Calculated properties

Pb2Be4S3Se3 (space group #156) by vdW-DF3-opt2 -> formation energy from the elements -0.68 eV atom⁻¹
LaRu2SiAs (space group #107), pressure: 4 GPa by HSE06 -> density of states within about 0.2 eV of the Fermi energy 0.320 states/eV per atom
Ba4AsBr2Cl3 (space group Imm2) by optB86b-vdW (remark: doubtful) -> hole effective mass (harmonic mean over directions) 0.863 mₑ
La4Ni3PtBi4 (space group #215) by PBEsol (remark: doubtful: the gap is so narrow that the bands may be inverted) -> hole effective mass (harmonic mean over directions) 0.113 mₑ
Ta2TiCN2 (space group #40) by HISS+SOC -> density of states within about 0.4 eV of the Fermi energy 0.239 states/eV per atom
Mo3S4Se2 (space group #156), constrained to the Zr3S4Se2 lattice by rVV10 -> wavenumber of the lowest-lying optical phonon at the Brillouin zone centre (negative if imaginary) 12.67 cm^-1
MoS3 (space group Imma) by PBEsol -> atomic volume 18.6 A^3/atom
LiCa4B3N6 (space group #229) by PBEsol -> atomic volume 12.5 A^3/atom [experimental value: volume 12.86 Å³/atom (diffraction)]
LaFeF6 (space group #225), biaxial ε∥ = +1.6%, (110) plane by PET-OMat-S (machine-learned potential) -> wavenumber of the lowest-lying optical phonon at the Brillouin zone centre (negative if imaginary) 27.83 cm^-1
PbHfO3 (space group R3m) by PBEsol (remark: without LO-TO splitting) -> maximum zone-center phonon frequency (no LO-TO splitting) 571 cm^-1
Ta2Mo2GeSi (space group P4mm) by PBEsol -> density of states within about 0.2 eV of the Fermi energy 0.735 states/eV per atom, Drude plasma energy ħω_p averaged over directions 4.460 eV, ħω_p,ab 5.110 eV, unscreened plasma frequency along c 2.729 eV, ρ0λ averaged over transport directions 11.11 10⁻¹⁶ Ω m², product of resistivity and electron mean free path in the ab plane 8.833 10⁻¹⁶ Ω m²
PbBrI (space group #11), biaxial ε∥ = -2%, (100) plane by DSH -> computed band gap Eg 3.84 eV